Simulation summary

## Al4C2Si (R-3m), (11-20) slab, 7.1 Å slab
vdW-DF-cx results
ionization potential: 4.07 eV

## AlCuCo (F-43m), (110) slab, 5.8 Å slab
PBEsol results
WF: 4.57 eV

## BN (Fmm2), free-standing 2D crystal, 4 layers thick
non-SCC DFTB+LJ (tight binding) results
m_e*: 0.52 mₑ

## TaScO4 (I4_1md), (110) slab, 7.1 Å slab
PBE results
CBM depth below vacuum: 4.23 eV

## ordered GaTe0.5Se0.5 (P3m1), free-standing 2D crystal, 2 layers thick
PBE+D3(BJ) results
⟨d_NN⟩: 2.512 Å
thickness between the outermost atoms: 12.96 Å
average interlayer spacing: 8.071 Å

## WNbGe2Si2 (C2/m), (100) slab, 8.1 Å slab
PBEsol results
mean density of states in a window of roughly ±0.2 eV centred on E_F: 0.568 states/eV per atom

## InGaAlAs3, (010) film, about 10 Å thick ({100} on the underlying tetragonal axes)
PBE results
ionization potential: 4.96 eV

## β-Li2SO4 (P2_1/c)
PBE+D3(BJ) results
cell volume per atom: 11.7 A^3/atom
experiment: volume 11.70 Å³/atom (diffraction)

## CaSrAsI (Pmm2), V_Sr^0 center, 32-atom simulation cell
r2SCAN results
greatest distance moved by any host atom: 2.002 Å

## 1T-SnSSe, As_S center, site fraction 1/9
r²SCAN+D3(BJ) results
unit cell dimension a: 3.777 Å
lattice parameter c: 5.875 Å
mean dopant-site bond length (CN = 3): 2.694 Å
relative change in volume per atom: -1.772 %

## PtTe (R-3m), V_Te^0 center, 28-atom simulation cell
PBE results
mean density of states in a window of roughly ±0.4 eV centred on E_F: 0.513 states/eV per atom

## VNbO5 (Cm), (010) slab, 5.6 Å slab
PBEsol results
surface energy σ: 0.56 J/m²

## Li18SbAs5 (P-62m)
PBEsol results
m_e*: 0.28 mₑ

## Ni3PdRu4Si4 (Pm), V_Ru^0 center (site 1 of 4), 24-atom simulation cell
SCAN results
mean density of states in a window of roughly ±0.4 eV centred on E_F: 0.645 states/eV per atom

## orthorhombic Mo2C, (010) slab, 12.1 Å slab
SevenNet-l3i5 (machine-learned potential) results
surface energy σ: 3.19 J/m²

## MoVS4 (P-1)
PBE results
calculated energy band gap: 0.00 eV